Calculated properties

akimotoite (magnesium metasilicate), [112̄0], [0001] shear strain component = +6.75% / DFT-PBEsol / lowest zone-centre optic mode frequency (negative when imaginary): 261.4 cm⁻¹
ordered HgSe₀.₅Te₀.₅ in R3m, under biaxial strain of +1.5% in the (112̄0) plane / PET-OMat-S (machine-learned potential) / strain energy: 3.061 meV atom⁻¹ / average in-plane normal stress (+ tensile, − compressive): 0.940 GPa
ordered Mg₁.₇₅Zn₀.₂₅Si in P4̄3m / hybrid DFT (HSE06) / B0: 59 GPa
zinc-blende BeS in F-43m, +2% biaxial strain in the (110) plane / mBEEF / strain energy: 7.723 meV atom⁻¹ / average in-plane normal stress (+ tensile, − compressive): 4.344 GPa
3R-WS2 in R3m, at 1.5 GPa / r²SCAN+D3(BJ) (remark: without LO-TO splitting) / highest-frequency Γ mode without LO–TO splitting: 441 cm⁻¹ [expt.: WS2 (P63/mmc): highest zone-centre phonon 438 cm⁻¹ (at 300 K, by infrared reflectance, on a pressed pellet)]
ordered GaTe₀.₁₂₅Se₀.₈₇₅ in P3m1, uniaxially strained by +1.5% along [112̄0] / rVV10 / lowest zone-centre optic mode frequency (negative when imaginary): 10.97 cm⁻¹
Cu7Ga in Fm-3m / GFN1-xTB (tight binding) (remark: without LO-TO splitting) / highest-frequency Γ mode without LO–TO splitting: 150 cm⁻¹
CaCuBN in P4/nmm / DFT (r2SCAN) / ΔEf: -0.80 eV atom⁻¹
WPtAg in P4/nmm, under biaxial strain of +1.2% in the (001) plane / PET-OMat-S (machine-learned potential) (remark: without LO-TO splitting) / highest-frequency Γ mode without LO–TO splitting: 199 cm⁻¹
InS in Pnnm / PET-OMAD-S (machine-learned potential) / atomic volume: 23.1 Å³/atom [expt.: volume 23.29 Å³/atom (diffraction)]
Sc₂GaN₃ in Pmmn / DFT-PBEsol / B0: 215 GPa
TiV in Pm3̄m / DFT (LDA) (remark: not the ground state; doubtful) / DOS within ~0.2 eV of EF: 2.211 states/eV per atom / avg. Fermi velocity vF: 3.187 10⁵ m/s
SrGaN in P4/nmm / hybrid DFT (HSE06) / ΔEf: -0.57 eV atom⁻¹
Pd₄InGaAl₄ in C2/m / PET-OMat-S (machine-learned potential) / ΔEf: -0.63 eV atom⁻¹
PbSn₅S₆ in C2/m / DFT-PBEsol (remark: without LO-TO splitting) / highest-frequency Γ mode without LO–TO splitting: 228 cm⁻¹
AlCu in P6/mmm, under uniaxial strain of +2.4% in the [11̄00] direction, other dimensions fixed / HSEsol / calculated band-gap energy: 0.00 eV [expt.: unstrained AlCu (body-centered orthorhombic): band gap 0 eV (metallic, no gap)]